DFT results

Tl3ReClF6 [P4/mbm] by r²SCAN => mean Bader charge (Tl) 0.86 e, mean Bader charge (Re) 2.50 e, mean Bader charge (Cl) -0.71 e, mean Bader charge (F) -0.73 e
NiPt [P2/m, No. 10] by r²SCAN => bulk modulus 222 GPa
Pd₂TeO₆ [P4₂/mnm, No. 136] by r²SCAN => colour CIELAB (L*) 58, colour CIELAB (a*) 11, colour CIELAB (b*) -2, colour CIELAB (C*) 11
ScNi [Pnma] by r²SCAN => volume 16 Å³/atom; vs expt.: ScNi (Pm-3m): volume = 15.94 Å³/atom (diffraction)
MnTeSe₄ [C2/m, No. 12] by r2SCAN+rVV10 => states at the Fermi level per eV per atom of its element (Mn 3d) 0.22, states at the Fermi level per eV per atom of its element (Te 5s) 0.093, states at the Fermi level per eV per atom of its element (Te 5p) 0.030, states at the Fermi level per eV per atom of its element (Se 4p) 0.26
NiAgAu [P4/nmm, No. 129] by HSE06 => computed band gap 0.0 eV
Cs3In2I7 [I4/mmm] by r2SCAN+rVV10 => unscreened plasma energy of free electrons 2.34 eV, least unscreened plasma energy over polarisations 0.16 eV, lowest plasmon 1.37 eV, interband onset 2.30 eV, width of clear window above plasmon 0.94 eV, sunlight absorbed by an opaque piece 75 %
YSc₅Al₃ [P6₃/mcm, No. 193] by r²SCAN (remark: metallic, and in good metals electrons carry most of the heat) => bulk over shear modulus 1.40, longitudinal sound speed 6.41 km/s, transverse sound speed 3.88 km/s, mean sound speed 4.29 km/s, Debye temperature 454 K, minimum lattice thermal conductivity 1.0 W/(m K)
Y₂Ni₄ZnAs₃ [P-4m2, No. 115] by r²SCAN => permittivity at 633 nm (ε1) 1.3, permittivity at 633 nm (ε2) 12
ScHf₂B₆ [P6/mmm, No. 191] by r²SCAN => formation energy -1.0 eV/atom
Y2Cr3O12 [P-1] by r²SCAN => volume 13 Å³/atom
BaSr₂PbBr₈ [Pmmm, No. 47] by r2SCAN+rVV10 => electron density of states mass 1.8 m_e, effective density of conduction states at 300 K 6.3e+19 per cm³, distance to the next conduction band 0.19 eV, hole mass 1.0 m_e, hole density of states mass 3.3 m_e, effective density of valence states at 300 K 1.5e+20 per cm³
CrBe12 [I4/mmm] by r²SCAN => volume 8 Å³/atom
MnIBr₄ [C2/c, No. 15] by r²SCAN => mean spins with what they induce (Mn) 3.99 μB
CsAsP₂O₈ [R-3, No. 148] by r²SCAN => volume 15 Å³/atom
fluorite PaO₂ by r²SCAN => bulk modulus 220 GPa